First-principles data

orthorhombic InAlPSb (P222₁) | GGA-PBEsol | volume per atom: 27.0 A^3/atom
ramsdellite titanium dioxide (Pnma), pressurized to 10 GPa | r²SCAN+rVV10 | volume per atom: 10.1 A^3/atom; vs expt.: TiO2 (Pnma) at ambient pressure: volume 11.43 Å³/atom (diffraction)
monoclinic Na₆AsPS₈ (Pm) | PET-MAD-S 1.6 (machine-learned potential) | volume per atom: 26.3 A^3/atom
monoclinic SrScS₂Cl (C2/m) | PET-MAD-S 1.6 (machine-learned potential) | volume per atom: 26.4 A^3/atom
monoclinic SrBi₂O₄ (C2/m), [001] axis strained uniaxially by +2% | HSE06+D3(BJ) | volume per atom: 17.4 A^3/atom
GaN (gallium nitride), [112̄0] axis strained uniaxially by +2.4% | Tersoff (force field) | volume per atom: 11.5 A^3/atom; vs expt.: unstrained GaN (P63mc): volume 11.52 Å³/atom (diffraction)
hexagonal RbAlPH (P6₃mc), -3% (0001) biaxial strain | HSE06 hybrid DFT | volume per atom: 20.9 A^3/atom
WC-type niobium nitride, pressurized to 5 GPa | GGA-PBEsol | volume per atom: 10.5 A^3/atom; vs expt.: NbN (P-6m2) at ambient pressure: volume 10.44 Å³/atom (diffraction)
rhombohedral RbLi₂AsBr₆ (R3̄) | SCAN+rVV10 | volume per atom: 31.4 A^3/atom
PdCuSb2 (P-3m1) | r2SCAN meta-GGA | volume per atom: 20.1 A^3/atom
Sc2InYN4 (P4mm) | r2SCAN meta-GGA | volume per atom: 12.7 A^3/atom
orthorhombic CaYPd₆Au₄ (Immm) | MS-PBEl | volume per atom: 18.6 A^3/atom
cubic Ba₂ZrPdO₆ (Fm3̄m) | r2SCAN meta-GGA | volume per atom: 13.8 A^3/atom
TiTaMoIr (F-43m) | DFT-LDA | volume per atom: 15.1 A^3/atom
MnCo2Al (Fm-3m) | GGA-PBEsol | volume per atom: 11.1 A^3/atom
tetragonal GaAl₂PAs₂ (I4̄m2), [001] axis strained uniaxially by +2% | GFN1-xTB (tight binding) | volume per atom: 22.3 A^3/atom
orthorhombic Zr₂Fe₂Al (Immm), [100] axis strained uniaxially by +1.5% | SevenNet-l3i5 (machine-learned potential) | volume per atom: 16.4 A^3/atom
trigonal CsKNa₂Te₂ (P3̄m1) | r2SCAN meta-GGA | volume per atom: 37.8 A^3/atom
Ti2NbN3 (I4/mmm) | r2SCAN meta-GGA | volume per atom: 10.0 A^3/atom
tetragonal Nb₂Ni₃RhAl₆ (I4mm) | HSE06 hybrid DFT | volume per atom: 13.6 A^3/atom
orthorhombic AlH₃ (aluminum hydride) (Immm) | DFT-LDA | volume per atom: 8.4 A^3/atom; vs expt.: AlH3 (Pnnm): volume 9.52 Å³/atom (293 K, diffraction)
PtAgCu3 (R3m) | GGA-PBEsol | volume per atom: 13.3 A^3/atom
trigonal Hf₃S₃SeTe₂ (P31m) | DFT-LDA | volume per atom: 23.8 A^3/atom
orthorhombic Nb₄CN (Cmmm) | HSE06 hybrid DFT | volume per atom: 13.7 A^3/atom